First-principles data

crystal & space group & system & measured & functional & remark & result \\
\hline
yttrium scandium gallium nitride YScGaN3 & Imm2 & biaxially strained by +1.5% in the (001) plane & - & MACE-MPA-0+D3(BJ) (machine-learned potential) & - & volume 12.0 Å³/atom \\
TiPdSi2 & Pmc21 & -1.2% uniaxial strain along [001] & - & DFT-PBEsol & - & density of states within about 0.2 eV of the Fermi level 0.425 states/eV per atom; energy relative to the unstrained cell 0.598 meV/atom; uniaxial stress, positive in tension -1.171 GPa \\
SnCs2Br2I4 & Imm2 & -1.6% axial strain in the [001] direction & SnCs2Br2I4 (alloy, Fm-3m): optical gap 1.4 eV (film, UV-vis-NIR absorption edge) & HSE06@PBE & - & calculated band gap 1.25 eV \\
TiHf3SSe7 & - & ultrathin sheet, +2% in-plane biaxial strain & - & DFT-PBEsol & - & energy relative to the unstrained cell 7.848 meV/atom; mean in-plane stress, positive in tension 1.599 N/m \\
bismuth manganese vanadium oxide BiMn2VO7 & Cm & biaxially strained by +2% in the (001) plane & - & PBE0 & - & largest spin moment on one atom 3.817 μB \\
strontium hafnium niobium oxide Sr3Hf2NbO9 & P-3m1 & - & - & revPBE & - & volume 14.3 Å³/atom \\
PbK2ClF6 & Fm-3m & - & - & DFT (r2SCAN) & - & volume 21.3 Å³/atom \\
Y2ZnSe4 & Fd-3m & - & - & DFT-PBEsol & - & volume 26.1 Å³/atom \\
TaMnGe4 & C2/m & +1.2% uniaxial strain along [010] & - & DFT-PBEsol & - & longest distance from Mn to its first shell of neighbours 2.831 Å; mean transverse strain -0.349 % \\
potassium rubidium bismuth chloride K2RbBiCl6 & Fm-3m & - & - & DFT-PBEsol & - & hole mass (harmonic mean over directions) 1.007 m_e \\
GeSi2O6 & C222 & +2% axial strain in the [010] direction & - & rigid-ion Morse (force field) & - & energy relative to the unstrained cell 1.984 meV/atom; uniaxial stress, positive in tension 2.171 GPa \\
molybdenum sulfide MoS2 & - & ultrathin sheet, +2% in-plane biaxial strain & - & REBO (force field) & without LO-TO splitting & top optical phonon 497 cm-1 \\
MoSiC2 & P3m1 & +3% equibiaxial strain in (10-10), other strain components zero & - & PET-MAD-S 1.6 (machine-learned potential) & - & lowest optical phonon at the zone centre (negative if imaginary) 165.4 cm⁻¹ \\
t-Se & - & - & - & PET-OMat-S+D3(BJ) (machine-learned potential) & - & energy relative to the P21/c structure -62.56 meV/atom \\
gadolinium nickel arsenide Gd2NiAs2 & P63/mmc & - & - & PBE+U & - & net moment 2.84 μB/atom \\
Bi3SbSTe5 & P1 & +0.75% shear strain between [010] and [100] & - & HSE06@PBE & - & calculated band gap 0.61 eV \\
ordered Mg0.75Zn0.25O & Pm-3m & - & - & rigid-ion Morse (force field) & - & energy relative to the R3m structure -51.28 meV/atom \\
TaMn6Al3As3 & P-6m2 & -1.2% biaxial strain in the (0001) plane & - & DFT-PBEsol & - & strain normal to the (0001) plane 0.357 % \\
AlW3 & Fm-3m & - & - & DFT (LDA) & - & volume 15.0 Å³/atom \\
Sn2ZrS5Se & - & ultrathin sheet & - & DFT-PBE & - & ionization energy 6.55 eV \\
sodium manganese oxide Na5MnO5 & C2/c & AFM stacking of FM (001) layers & - & DFT-PBE & - & net moment 0.00 μB/atom \\
titanium molybdenum chromium boride TiMo2CrB4 & Amm2 & +2% equibiaxial strain in (100), other strain components zero & - & DFT-PBE & - & density of states within about 0.2 eV of the Fermi level 0.541 states/eV per atom; spin polarisation near the Fermi level 14.31 %; largest spin moment on one atom 0.668 μB; energy relative to the unstrained cell 15.39 meV/atom; mean in-plane stress, positive in tension 11.97 GPa \\
barium titanium tin oxide Ba2TiSnO6 & Fm-3m & biaxially strained by +0.75% in the (110) plane & - & DFT-PBE & without LO-TO splitting & top optical phonon 704 cm-1 \\
strontium niobium oxide SrNbO3 & Pm-3m & same cell size and shape as SrTiO3 & - & DFT (LDA) & - & density of states at the Fermi level 0.204 states/eV per atom \\
bismuth indium gallium oxide BiIn2GaO6 & R3 & - & - & DFT-PBE & - & volume 13.3 Å³/atom \\
HfBaO2F2 & R3m & - & - & DFT-PBE & - & lattice constant a 3.888 Å; lattice constant c 20.60 Å; density 7.128 g/cm³; mean distance to the nearest neighbour 2.218 Å \\
beta-Si3N4 & P63/m & initial structure: P63 & volume 10.39 Å³/atom (150 K, diffraction) & MS2 & - & volume 10.4 Å³/atom \\
tin oxide SnO2 & P3221 & - & SnO2 (P42/mnm): band gap 3.6 eV (300 K, optical) & r²SCANh & - & calculated band gap 3.17 eV \\
defect chalcopyrite Ga2ZnSe4 & I-4 & biaxially strained by +2% in the (001) plane & unstrained Ga2ZnSe4 (defect chalcopyrite, I-4): band gap 2.2 eV (298 K, approximate) & HSE06@PBE & - & calculated band gap 2.38 eV \\
Ga2B2N3P & P3m1 & - & - & DFT-PBEsol & - & mean electron mass 0.28 m_e \\
HfSnSi2O8 & P3 & - & - & HSE06@PBE & - & calculated smallest direct gap 5.162 eV \\
intermetallic Au2Cu & P-3m1 & biaxially strained by +1.5% in the (0001) plane & - & AM05 & - & volume 15.5 Å³/atom \\